crystal & space group & case & theory & remark & result & experiment \\
\hline
orthorhombic ZnAl$_{2}$O$_{4}$ (zinc aluminate) & Imma, No. 74 & - & PET-OMat-S (machine-learned potential) & - & volume 9.8 Å³ per atom & ZnAl2O4 (Fd-3m): volume 9.44 Å³/atom (diffraction) \\
rhombohedral BaCaS$_{2}$ & R$\bar{3}$m, No. 166 & +1.6% biaxial strain in the (0001) plane & HSE06 & - & calculated smallest direct gap 3.560 eV; energy relative to the unstrained cell 3.877 meV/atom; mean in-plane stress, positive in tension 1.374 GPa & - \\
tetragonal WRuCu$_{2}$ & I$\bar{4}$m2, No. 119 & - & PET-OMat-S (machine-learned potential) & - & volume 13.4 Å³ per atom & - \\
tetragonal Ca$_{4}$AuCu & I422, No. 97 & - & PBEsol & without LO-TO splitting & top optical phonon 194 cm⁻¹ & - \\
ZrS & P4/nmm & +0.8% biaxial strain in the (110) plane & rSCAN & doubtful & mean Fermi velocity 4.734 10⁵ m/s & - \\
tetragonal ZrGeO$_{4}$ (zirconium germanate) & I4$_{1}$/amd, No. 141 & - & LDA & doubtful: it includes the strain energy of another functional's geometry & energy of formation -2.91 eV per atom & - \\
orthorhombic MoRu$_{3}$Al$_{2}$ & Cmmm, No. 65 & - & HSE06 & - & energy of formation -0.65 eV per atom & - \\
spinel zinc gallate & - & -1% uniaxial strain along [111] & r²SCAN+D3(BJ)-ATM & - & lowest optical phonon at the zone centre (negative if imaginary) 132.5 cm⁻¹; mean electronic relative permittivity 3.827; long-wavelength refractive index (mean over directions) 1.956; birefringence (extraordinary less ordinary index) -0.009 & unstrained ZnGa2O4 (Fd-3m): electronic permittivity 3.78 (single crystal, infrared ellipsometry); unstrained ZnGa2O4 (spinel, Fd-3m): refractive index 1.936 (single crystal, at 800 nm, ellipsometry) \\